| Formula | Symmetry | System | Functional | Remark | Result | expt. |
|---|---|---|---|---|---|---|
| B1 BaO | - | - | r2SCAN+rVV10 | - | lattice constant a 5.518 Å | a = 5.5 Å (fcc) |
| B1 RbF | - | - | MS2 | - | energy of formation -2.63 eV/atom | formation enthalpy -553.1 kJ/mol (298 K) |
| antifluorite K₂S | - | - | PBE0 | - | volume 33.9 Å³/atom | volume 33.65 Å³/atom (diffraction) |
| scheelite LiYF₄ | - | - | revPBE | the highest of several in any direction | LO phonon at Γ 528 cm⁻¹ | - |
| α-V₂O₅ | - | - | PBE0 | - | calculated band gap 4.49 eV | band gap 2.06 eV (powder, diffuse reflectance) |
| beta-AgI | P63mc | - | PBE0 | - | lattice constant a 4.681 Å; lattice constant c 7.637 Å | a = 4.58, c = 7.49 Å (hexagonal, X-ray diffraction) |
| gamma-TiAl | P4/mmm | - | AM05 | - | isotropic shear modulus 72.7 GPa; isotropic Young's modulus 182 GPa; isotropic Poisson's ratio 0.251; elastic constant C11 213 GPa; elastic constant C12 60.9 GPa; elastic constant C13 93.4 GPa | TiAl (L1_0 (gamma), P4/mmm): Young's modulus 176.9 GPa (polycrystal, 298 K, single-phase, composition off-stoichiometric, as extruded, tensile test); TiAl (γ, P4/mmm): shear modulus 75.7 GPa (298 K), Poisson's ratio 0.238 |
| L21 Co₂TiSi | - | - | MS2 | - | spin moment of Co 1.08 μB; spin moment of Ti 0.04 μB | - |
| Cd2 O4 Si1 | Fddd | - | r²SCAN | - | calculated least direct gap 2.28 eV | - |
| B4 Ce1 | P4/mbm | on the r2SCAN structure | RPA | - | energy of formation -0.64 eV/atom | - |
| antifluorite Be₂B | - | - | r2SCAN+D4 | - | elastic constant C33 274 GPa; elastic constant C44 145 GPa; elastic constant C66 145 GPa | - |
| half-Heusler LuPtBi | F4̄3m | - | HSEsol | - | Debye temperature 229 K | Debye temperature 190 K (cubic half-Heusler, calorimetric, specific heat) |
| rock-salt SrS | Fm3̄m | - | HSE06+D3 | - | calculated least direct gap 3.89 eV | smallest direct gap 4.83 eV (NaCl type, single crystal, 2 K, direct gap at X point) |
| CoTiO3 | R-3 | - | HSE | the highest polar mode's | TO phonon at Γ 700 cm⁻¹ | - |
| ErPdSb | F-43m | - | rev-vdW-DF2 | - | energy of formation -1.11 eV/atom | - |
| huntite-type GdFe₃(BO₃)₄ | - | - | PBE+U | - | isotropic shear modulus 52.6 GPa; isotropic Young's modulus 142 GPa; isotropic Poisson's ratio 0.350; elastic constant C11 297 GPa; elastic constant C12 165 GPa; elastic constant C13 94.9 GPa | - |
| chalcopyrite CuInS₂ | - | - | HSEsol | - | calculated band gap 1.27 eV | band gap 1.53 eV (chalcopyrite, single crystal, 300 K, spectroscopic ellipsometry) |
| wurtzite-stannite Cu₂CdGeS₄ | Pmn2₁ | - | r²SCAN | - | volume 19.9 Å³/atom | volume 19.85 Å³/atom (diffraction) |
| Ti₂AlC MAX phase | P6₃/mmc | - | AM05 | - | bulk modulus 147 GPa | bulk modulus 144 GPa (polycrystal, ultrasonic speeds of sound) |
| Ga1 Mo4 S8 | F4̄3m | - | revTPSS | - | spin moment of Mo 0.16 μB | - |
| δ-TiH₂ | - | - | r²SCAN | - | net moment 0.08 μB/atom | - |
| lacunar spinel GaV₄S₈ | F4̄3m | - | optB88-vdW | - | lattice constant a 9.719 Å | a = 9.661 Å (300 K, X-ray powder diffraction) |
| Ca1 F2 | Fm3̄m | - | MACE-MPA-0 (a learned potential that was trained on PBE), at its own relaxed structure and not DFT's | - | volume 14.1 Å³/atom | volume 13.58 Å³/atom (diffraction) |
| L12 HfRh₃ | - | - | optB88-vdW | - | net moment 0.00 μB/atom | - |
| Mg₃Al₂Si₃O₁₂ garnet | - | - | rVV10 | - | energy of formation -3.01 eV/atom | formation enthalpy -6292 kJ/mol, or -3.2604 eV/atom (pyrope, 298 K) |
| C15 ZrCr2 | Fd-3m | - | MS2 | - | net moment 0.00 μB/atom | - |
| 1T-VSe₂ | - | - | r²SCAN | - | volume 21.6 Å³/atom | - |
| monazite-type PbCrO₄ | - | - | vdW-DF-cx | - | volume 14.5 Å³/atom | volume 14.62 Å³/atom (diffraction) |
| As2 Mn2 Sr1 | P3̄m1 | - | r2SCAN+D4 | - | energy of formation -0.94 eV/atom | - |
| Cs2 P2 Se6 Sn1 | P2₁/c | - | rVV10 | - | lattice constant a 10.152 Å; lattice constant b 13.074 Å; lattice constant c 11.035 Å; cell angle β 93.44 degrees | - |
| chalcopyrite CuGaTe2 | I-42d | - | rVV10 | - | energy of formation -0.24 eV/atom | formation enthalpy -168.2 kJ/mol |
| β-MgMoO4 | C2/m | - | BLYP | - | energy of formation -2.52 eV/atom | formation enthalpy -1400 kJ/mol (298 K, Kubaschewski's thermochemical tables) |